First-principles data

Q: What does PBEsol give for K2RbBiCl6 in Fm-3m (under an applied pressure of 1.5 GPa)?
A: The lattice constant a is 11.11 Å, the theoretical density is 2.833 g cm⁻³, the average nearest-neighbor distance is 2.929 Å, the smallest first-neighbour distance of rubidium is 2.911 Å, the longest Rb bond length in the first coordination shell is 2.911 Å and the volume change is -7.026 %.

Q: What does r2SCAN+rVV10 give for SnGe3Se2Te2 in Pm?
A: The hole effective mass m_h* harmonically averaged over directions is 0.214 m_e.

Task: estimate the PBE result for Ca2TiSiO6 in P4/mmm (-1.5% uniaxial strain parallel to [001]).
Answer: calculated bandgap energy 2.2 eV

Task: estimate the WC result for a free-standing 2D crystal of CrSbS3 (chromium antimony trisulfide) (+2.4% equibiaxial in-plane strain).
Answer: D(E) averaged from about 0.2 eV below to about 0.2 eV above E_F 0.487 states/eV per atom, near-E_F spin polarization 99.13 %, highest spin magnetic moment among all atomic sites 3.175 μB, strain-induced change in total energy 5.475 meV atom⁻¹ and mean normal membrane stress (tension positive) 1.339 N/m

Task: estimate the PBE result for SiO2 (silicon dioxide) in C2/c (biaxially strained by -1.5% in the (001) plane).
Answer: atomic volume 15 Å³/atom
In the lab, unstrained SiO2 (C2/c) shows a volume of 17.22 Å³/atom (diffraction).

Task: estimate the r2SCAN result for ordered In0.5Al0.5P in R3m (-1.2% uniaxial strain parallel to [11-20]).
Answer: atomic volume 23 Å³/atom

Task: estimate the PBEsol result for AlTaO4 (aluminium tantalate) in Cmc21.
Answer: atomic volume 12 Å³/atom
When AlTaO4 (C2/m) is measured, the volume is 11.73 Å³/atom (diffraction).

Task: estimate the PBE+D3(BJ) result for CuBiBr2I2 in P2/m (at 1.5 GPa).
Answer: atomic volume 30 Å³/atom

Q: What does MACE-MPA-0+D3(BJ) (machine-learned potential) give for Pb2TiSnO6 in Fm-3m?
A: The bulk modulus K is 169 GPa.

Q: What does r2SCAN give for Mg2Cl3Br in P-6m2?
A: The electron effective mass is 0.38 m_e.

Task: estimate the revPBE result for TiTaMo4 in P2/m.
Answer: calculated bandgap energy 0.0 eV

Q: What does PBEsol+SOC give for Li3NbTe3S in R3m?
A: The electron effective mass is 1.37 m_e.

Task: estimate the r2SCAN result for Cu2MnSnTe4 in I-42m.
Answer: atomic volume 29 Å³/atom

Q: What does SevenNet-l3i5 (machine-learned potential) give for HfZr4O10 in I4/m (+1% biaxial strain in the (100) plane)?
A: The lowest optical-branch frequency at the BZ center (negative for an imaginary mode) is 62.87 1/cm.

Q: What does PBEsol give for Al4PN2Sb in Pmm2?
A: The D(E) averaged from about 0.2 eV below to about 0.2 eV above E_F is 0.144 states/eV per atom.

Q: What does PET-OMat-S (machine-learned potential) give for A-type Lu2O3 in P-3m1 (+1.5% biaxial strain in the (0001) plane, other dimensions held)?
A: The strain-induced change in total energy is 7.220 meV atom⁻¹ and the average in-plane stress (tensile positive) is 5.796 GPa.

Task: estimate the PBEsol result for a sheet of PtS2 (remark: without LO-TO splitting).
Answer: highest optical phonon frequency at Γ 336 1/cm

Task: estimate the PBE+U result for SrMn4InO7 in Cmc21.
Answer: highest spin magnetic moment among all atomic sites 4.490 μB

Task: estimate the PBE result for RuNiCu in I4mm (+0.5% uniaxial strain parallel to [100]).
Answer: atomic volume 12 Å³/atom

Q: What does PBEsol give for ZnTaO3 in Pm-3m?
A: The D(E) averaged from about 0.2 eV below to about 0.2 eV above E_F is 0.347 states/eV per atom.

Task: estimate the HSE06@PBE result for Na3Cl2Br in I4/mmm.
Answer: calculated direct gap E_g,dir 5.891 eV

Task: estimate the LDA+U result for ordered Zn0.5Cd0.5Se in P3m1.
Answer: atomic volume 24 Å³/atom

Q: What does rev-vdW-DF2 give for Sn2FeNbO6 in Pmm2 (-1.6% uniaxial strain parallel to [010]) (remark: doubtful: the gap is so narrow that the bands may be crossed or inverted)?
A: The calculated bandgap energy is 0.1 eV.

Task: estimate the PBEsol result for ordered Sn0.625Ge0.375 in P-43m.
Answer: lattice constant a 6.226 Å, theoretical density 5.584 g cm⁻³ and average nearest-neighbor distance 2.683 Å

Q: What does RPBE give for cubic cuprous telluride (remark: doubtful)?
A: The D(E) averaged from about 0.2 eV below to about 0.2 eV above E_F is 0.046 states/eV per atom.

Q: What does r2SCAN give for hexagonal rhenium diboride in P63/mmc (under an applied pressure of 3 GPa)?
A: The D(E) averaged from about 0.2 eV below to about 0.2 eV above E_F is 0.196 states/eV per atom and the temperature of fusion (T_fus) is 2640 K.
As measured, ReB2 (P63/mmc) at ambient pressure has a melting point of 2673 K (thermal analysis).

Task: estimate the MACE-MPA-0 (machine-learned potential) result for L10 PdFe.
Answer: formation enthalpy -0.1 eV atom⁻¹

Task: estimate the PBEsol result for Li3TlTe3 in Pm-3m (+1% biaxial strain in the (111) plane).
Answer: D(E) averaged from about 0.2 eV below to about 0.2 eV above E_F 0.447 states/eV per atom

Q: What does PET-MAD-S 1.6 (machine-learned potential) give for CuBiF4 in R-3m?
A: The atomic volume is 14 Å³/atom.

Q: What does PBEsol give for MnCuB8 in C2/m (under an applied pressure of 3 GPa)?
A: The lattice constant a is 7.070 Å, the b is 2.972 Å, the c-axis length is 7.269 Å, the theoretical density is 4.476 g cm⁻³, the average nearest-neighbor distance is 1.763 Å and the smallest first-neighbour distance of copper is 2.027 Å.

Task: estimate the r2SCAN result for ScIn2AlO6 in R3 (remark: doubtful).
Answer: hole effective mass m_h* harmonically averaged over directions 2.295 m_e

Task: estimate the optB88-vdW result for a free-standing 2D crystal of ZrMoS4 (+3.6% equibiaxial in-plane strain).
Answer: ionization potential 6.3 eV